Simulation summary

Formula	Space group	measured	Method	Cell volume per atom [Å3/atom]
orthorhombic Ga3SiY3	No. 44	-	r2SCAN	22.1
defect chalcopyrite zinc gallium telluride	-	-	HSE06	31.0
monoclinic BiInS2Se	No. 11	-	vdW-DF-cx	26.0
hexagonal tungsten disulfide	No. 194	volume = 17.68 Å³/atom (diffraction)	HSE06+D3	16.8
rhombohedral Ga7Rb	No. 166	volume = 22.46 Å³/atom (diffraction)	r2SCAN	22.5
monoclinic AcBrSe	No. 14	-	r2SCAN+rVV10	35.5
tetragonal In3Rh4Sc	No. 139	-	r2SCAN+rVV10	16.2
hexagonal AlSc2	No. 194	-	r2SCAN	21.3
α-bismuth oxide	No. 14	volume = 16.51 Å³/atom (diffraction)	r2SCAN+rVV10	16.3
Mg2Pd5Te	Pbam	-	r2SCAN	16.2
monoclinic iron(III) tantalate	No. 13	-	r2SCAN	10.9
cubic GdPb3	No. 221	volume = 28.13 Å³/atom (diffraction)	r2SCAN	28.8